{"compound": "GaYN₂", "space_group": "P4/mmm", "method": "WC", "remark": "doubtful", "near-Fermi-level density of states (DOS, window half-width ≈ 0.2 eV) [states/eV per atom]": 0.148}
{"compound": "In5AsSb4", "space_group": "R3m", "method": "WC", "remark": "doubtful", "near-Fermi-level density of states (DOS, window half-width ≈ 0.2 eV) [states/eV per atom]": 0.033}
{"compound": "6H-ZnSe", "space_group": "P63mc", "system": "started as P63mc", "method": "SevenNet-0+D3(BJ) (machine-learned potential)", "modulus of rigidity (Hill average) [GPa]": 22.46, "Young's modulus E in the Hill approximation [GPa]": 60.41, "c11 [GPa]": 97.05, "c12 [GPa]": 54.64, "c13 [GPa]": 42.75, "c33 [GPa]": 109.5, "lab value": "ZnSe (F-43m): shear modulus = 29.1 GPa, Young's modulus = 66 GPa (single crystal)"}
{"compound": "Co2Ni5", "space_group": "Immm", "system": "+2% uniaxial strain along [100]", "method": "GGA-PBEsol", "longest Ni bond length in the first coordination shell [Å]": 2.490, "mean ε_trans [%]": -0.585}
{"compound": "CuBr-IV", "method": "PBE+D3(BJ)", "calculated bandgap [eV]": 0.9, "lab value": "CuBr (cubic, F-43m): band gap = 2.94 eV (300 K, direct)"}
{"compound": "Na₂AgSn", "space_group": "P6₃/mmc", "system": "+0.75% uniaxial strain along [0001]", "method": "GGA-PBE", "near-Fermi-level density of states (DOS, window half-width ≈ 0.2 eV) [states/eV per atom]": 0.549, "strain energy [meV per atom]": 0.041, "uniaxial stress (tension positive) [GPa]": 0.192}
{"compound": "InGa₄AlN₆", "space_group": "Cm", "method": "GGA-PBE", "electron effective mass [m₀]": 0.16}
{"compound": "WPtS4", "space_group": "P-6m2", "system": "+2% biaxial strain in the (0001) plane", "method": "r2SCAN+rVV10", "near-Fermi-level density of states (DOS, window half-width ≈ 0.2 eV) [states/eV per atom]": 0.449}
{"compound": "fluorite-type Al2Cu", "space_group": "Fm-3m", "method": "PBE+D3(BJ)", "lowest zone-centre optic mode frequency (negative when imaginary) [cm⁻¹]": 273.8}
{"compound": "ZrTi₂N₃", "space_group": "P2/m", "system": "-1.2% uniaxial strain along [010]", "method": "PET-OMAD-S (machine-learned potential)", "average volume per atom [Å3/atom]": 10}
{"compound": "Sn4S3Se5", "space_group": "Cm", "system": "on the lattice of W4S3Se5", "method": "PBE+D3(BJ)", "calculated bandgap [eV]": 0.0}
{"compound": "Eu₂CrMnBi₄", "space_group": "Imm2", "method": "GGA-PBEsol", "remark": "doubtful", "near-Fermi-level density of states (DOS, window half-width ≈ 0.2 eV) [states/eV per atom]": 0.982, "spin polarisation of the electronic states near the Fermi level [%]": 0.58}
{"compound": "Re₄S₄SeTe₃", "space_group": "Pm", "method": "r2SCAN+D3(BJ)", "average volume per atom [Å3/atom]": 21}
{"compound": "HfZr₂TiO₈", "space_group": "C222", "system": "+0.8% uniaxial strain along [001]", "method": "r2SCAN meta-GGA", "average volume per atom [Å3/atom]": 14}
{"compound": "PtSTe", "space_group": "P6₃mc", "method": "PBE+D3(BJ)", "formation energy per atom [eV atom⁻¹]": 0.0}
{"compound": "w-BN", "space_group": "P63mc", "method": "GGA-PBE", "calculated bandgap [eV]": 5.2, "lab value": "BN (hexagonal, P63/mmc): band gap = 6.4 eV (approximate)"}